Simulation summary

| crystal | space group | case | theory | result | experimental value |
|---|---|---|---|---|---|
| rubidium hexaiodostannate (Rb2SnI6) | #225 | - | GGA-PBE | density 4.17 g/cm³; energy above competing phases 14 meV/atom; cohesive energy 2.27 eV/atom | - |
| rhombohedral molybdenum diboride | - | - | GGA-PBEsol | density 7.23 g/cm³; states at Fermi level 0.32 per eV per atom | density = 7.12 g/cm³ (rhomb) |
| SnTaS3 | Pma2 | - | r²SCAN | net magnetic moment 0.02 μB/atom | - |
| Y2InAs | #63 | - | r²SCAN | formation energy -1.18 eV/atom | - |
| NaBi3O6 | #12 | - | rev-vdW-DF2 | density 6.75 g/cm³; energy above competing phases 167 meV/atom | - |
| CaCo2As2 | #139 | - | r²SCAN | largest atomic moment 0.86 μB; magnetisation 0.24 T; size of the spin polarisation at Fermi level 16 %; lead of parallel spins over the best other order 10 meV per magnetic atom | ordered moment = 0.37 μB (for Co, 10 K, saturation magnetisation) |
| uranium digermanide (UGe2) | #63 | ISPIN = 1 | r²SCAN | volume 20.2 Å³/atom | - |
| Na2CoFe2O5 | P21 | - | r²SCAN | formation energy -1.63 eV/atom | - |
| CdSiP2 | I-42d | - | DD-RSH-CAM with spin-orbit coupling | theoretical band gap 2.04 eV | band gap = 2.2 eV (chalcopyrite, 298 K) |
| CeTa2B3 | #63 | - | GGA-PBE | volume 13.9 Å³/atom | - |
| Pb2AlCl7 | #31 | - | HSE06 | theoretical band gap 4.82 eV | - |
| KBC4N4 | #88 | - | r²SCAN | net magnetic moment 0.00 μB/atom | - |
| Zr2FeH5 | #108 | - | r²SCAN | theoretical band gap 0.00 eV | - |
| Nb3SBr7 | #156 | - | r²SCAN+rVV10 | net magnetic moment 0.00 μB/atom | - |
| Ti2Ni5Pt | #139 | - | GGA-PBE | net magnetic moment 0.00 μB/atom | - |
| BaFe2O4 | Ama2 | transition: Néel | r²SCAN linear response | Curie-Weiss temperature by linear response -1474 K; magnon bandwidth by linear response 182 meV; magnon speed by linear response 54.8 km/s | - |
| YWO3N | #7 | - | r²SCAN+rVV10 | density 7.56 g/cm³; cohesive energy 6.94 eV/atom | - |
| MnNi3Be4 | #166 | - | r²SCAN+rVV10 | theoretical band gap 0.00 eV | - |
| TlOs(PO4)2 | P-3 | - | r²SCAN | density 5.57 g/cm³; energy above competing phases 5 meV/atom; cohesive energy 5.12 eV/atom | - |
| CaPtSb | #198 | - | the learned potential PET-MAD, at its own relaxed structure and not DFT's | volume, as a learned potential alone relaxes it 25.72 Å³ per atom; formation energy, as a learned potential alone relaxes it -0.984 eV per atom; energy above rivals, as a learned potential alone relaxes it 101 meV per atom | - |
| ScFe2Si2 | #139 | ISPIN = 1 | r²SCAN | shear modulus 77.8 GPa; Young's modulus 202 GPa | - |
| LuFe2Si2 | #139 | - | r²SCAN | net magnetic moment 0.99 μB/atom | - |
| Pb2ZnF6 | #15 | - | HSE06 | theoretical least direct gap 6.09 eV; density 7.44 g/cm³; energy above competing phases 14 meV/atom | - |
| YBiS3 | #62 | - | r²SCAN+D4 | formation energy -1.43 eV/atom | - |
| TiCrBeB3 | #55 | - | r²SCAN | formation energy -0.55 eV/atom | - |
| La2SbI2 | P-3m1 | - | r²SCAN+D4 | formation energy -1.66 eV/atom | - |
| ReMn2H6 | Fm-3m | - | r²SCAN+rVV10 | volume 7.7 Å³/atom | - |
| LiCoSeCl | #129 | double counting: following, kelvin: 600 | PBEsol+DMFT at 600 K | magnetic ions' share of the states at the poorer edge of the gap by DMFT, taken as 0 if there is no gap or a wide band sets it 0.0 % | - |
| Ba2Au2O5 | #84 | - | GGA-PBE | volume 17.9 Å³/atom | - |
| HgCdSe2 | P-4m2 | - | r²SCAN+rVV10 | volume 28.7 Å³/atom | - |
| CuB5S4 | I-4 | - | r²SCAN | density 3.49 g/cm³; cohesive energy 4.85 eV/atom | - |
| ZrTc2Si | #62 | ISPIN = 1 | r²SCAN | density 8.35 g/cm³; cohesive energy 6.31 eV/atom; states at Fermi level 0.42 per eV per atom | - |